DFT results

crystal  symmetry  theory  remark  result  experiment
La3Cu4Zn4  Immm  r2SCAN meta-GGA  -  cell volume per atom 20 A^3/atom  -
Ga4Sr  I4/mmm, No. 139  r2SCAN meta-GGA  -  cell volume per atom 21 A^3/atom  volume = 21.19 Å³/atom (diffraction)
Cu5Se3Tl  P4/mmm, No. 123  r2SCAN meta-GGA  -  density ρ 7.83 g/cc; energy above the convex hull of competing phases 81 meV per atom; atomization energy per atom 3.39 eV atom⁻¹; total density of states (TDOS) at E_F 0.13 per eV per atom  -
GeS  P4/nmm  r2SCAN+D4  -  cell volume per atom 22 A^3/atom  GeS (Pnma): volume = 20.54 Å³/atom (diffraction)
BiF4Tl  P4/mmm, No. 123  r2SCAN meta-GGA  -  cell volume per atom 18 A^3/atom  -
GaSe–30% InSe solid solution with 10^16.5 cm⁻³ Cd doping, grown at 530 °C (anion share 1)  -  VASP (PBEsol)  -  log10 of the hole concentration in cm⁻³ 16.46; acceptor ionisation energy 0.0520 eV; log₁₀ of the concentration of compensating charges in cm⁻³ 15.2; thermodynamic supersaturation -0.0670 eV  -
3C-SiC(111) C face strained by −0.5% and fully capped with CN and SiH3 groups in a 2:1 ratio  -  Ours   (LDA)  counted from the hydrogen-terminated face  induced surface stress Δσ_s -4.84 N/m  -
Ca2LaO6V  Cmc21, No. 36  r2SCAN meta-GGA  -  net spin moment 0.0 Bohr magnetons per atom  -